DFT results

| compound | space group | case | theory | result | measured |
|---|---|---|---|---|---|
| Mn2Ga5 | P4/mbm | - | PBEsol+DMFT at 600 K with a fixed double counting | magnetic-ion character at the poorer band edge in DMFT, set to 0 if gapless or if a wide band determines the gap 0.00 %; DMFT lasting moment m averaged over the Mn sites 2.22 μ_B | - |
| trigonal Mg2ZnAs2 | No. 156 | - | r²SCAN | calculated density 4.38 g/cm³; energy above the convex hull of competing phases 9 meV atom⁻¹; cohesive energy per atom 2.73 eV atom⁻¹ | - |
| monoclinic Ca2NiIrO6 | No. 14 | - | r²SCAN | cell volume per atom 11 Å³ per atom | - |
| cubic HfMnFe4(100) surface | No. 216 | - | r²SCAN | surface energy γ 2.4 J/m2 | - |
| monoclinic CaSi7N10 | No. 7 | - | r²SCAN | magnetic moment per atom 0.0 Bohr magnetons per atom | - |
| rhombohedral Y2PbTe | No. 166 | - | r2SCAN+rVV10 | formation enthalpy -1.2 eV atom⁻¹ | - |
| hexagonal Sr2(NO3)(OH)3 | No. 189 | - | the RPA on the volume (on r2SCAN's orbitals) | volume in the random-phase approximation 11.07 Å³ per atom | volume 11.20 Å³/atom (293 K, diffraction) |
| orthorhombic Ta2SbO6F | No. 74 | start: HSE06 | G0W0 from HSE06 | lowest direct HSE06+G0W0 bandgap 4.15 eV; difference between the lowest direct and fundamental band gaps (E_dir − E_g) from G₀W₀ on top of HSE06 0.04 eV | - |
| tetragonal V8Cr | No. 139 | - | r²SCAN | shear modulus G 41 GPa; Young's modulus 112 GPa | - |
| hexagonal Hf2Mn3Ge | No. 194 | - | r²SCAN | K_0 98 GPa | - |
| monoclinic MnAl5 | No. 12 | - | r²SCAN | theoretical VBM–CBM gap 0.0 eV | - |
| monoclinic CuGaSeS(110) surface | No. 9 | - | r²SCAN | surface energy γ 0.5 J/m2 | - |
| orthorhombic ZrTi2Al | No. 38 | - | r²SCAN | cell volume per atom 18 Å³ per atom | - |
| cubic Be4SbO7 | No. 216 | - | r²SCAN | cell volume per atom 9 Å³ per atom | - |
| triclinic ordered Sb2Se2.625S0.375 | No. 2 | - | r2SCAN+rVV10 | theoretical VBM–CBM gap 1.2 eV | - |
| Fe2IrSi | F-43m | - | r²SCAN | maximum local moment m_max 3.02 μ_B; saturation magnetic polarisation J_s 1.23 T; magnitude of the spin polarisation P at the Fermi energy 2 %; energy by which FM order is favored over the best competing order 173 meV per magnetic atom | - |
| Zr8N5 | R-3m | - | r²SCAN | calculated density 6.83 g/cm³; energy above the convex hull of competing phases 32 meV atom⁻¹; cohesive energy per atom 6.87 eV atom⁻¹; DOS at the Fermi level 0.53 per eV per atom | - |
| trigonal Ti3NbAl2(02-21) surface | No. 164 | - | GGA-PBEsol | surface energy γ 2.4 J/m2 | - |
| Sc2NiSi | Amm2 | - | r²SCAN | calculated density 4.20 g/cm³; energy above the convex hull of competing phases 55 meV atom⁻¹; cohesive energy per atom 5.03 eV atom⁻¹; DOS at the Fermi level 0.52 per eV per atom | - |
| CaCu5-type LaNi5 | P6/mmm | (20-21) surface | r²SCAN | workfunction 3.7 eV | LaNi5 (phase not stated): work function 3.47 eV (1200 to 1450 K, thermionic, at maximum emission current, thermionic emission) |
| realgar (As4S4) | P21/c | - | HSE | theoretical direct gap E_g^dir 2.68 eV | - |
| orthorhombic ordered Hf0.75Ti0.25N | No. 65 | - | r²SCAN | magnetic moment per atom 0.0 Bohr magnetons per atom | - |
| tetragonal Cs2Rb5O2Br3 | No. 139 | - | r²SCAN | cell volume per atom 36 Å³ per atom | - |
| rhombohedral Sc4HfN4(10-17) surface | No. 166 | - | r²SCAN | surface energy γ 1.6 J/m2 | - |
| Na2Te | Fm-3m | - | r2SCAN+rVV10 | formation enthalpy -1.1 eV atom⁻¹ | formation enthalpy -353 kJ/mol (cubic, 298 K) |
| orthorhombic Ti3NiO | No. 63 | - | GGA-PBEsol | K_0 190 GPa | - |
| rhombohedral BaCN2 | - | - | diffusion Monte Carlo on cohesion (with LDA's fixed nodes, against r2SCAN) | DMC correction to E_coh -0.11 eV atom⁻¹ | - |
| double perovskite Bi2NiMnO6 | No. 14 | - | r²SCAN | shear modulus G 67 GPa; Young's modulus 176 GPa | - |
| wolframite-type MgMoO4 | - | - | HSE | theoretical direct gap E_g^dir 3.95 eV | MgMoO4 (C2/m): band gap 4.97 eV (single crystal, optical absorption edge) |
| rhombohedral GdNi3Al9 | No. 155 | - | r²SCAN | calculated density 4.61 g/cm³; energy above the convex hull of competing phases -17 meV atom⁻¹; cohesive energy per atom 4.41 eV atom⁻¹; DOS at the Fermi level 0.18 per eV per atom | - |
| orthorhombic Mg2RhH4 | No. 71 | - | r²SCAN | mass of H2 liberated in step 1 per unit mass of starting material 1.30 % | - |
| monoclinic BaSn3S4 | No. 6 | - | r2SCAN+rVV10 | cell volume per atom 26 Å³ per atom | - |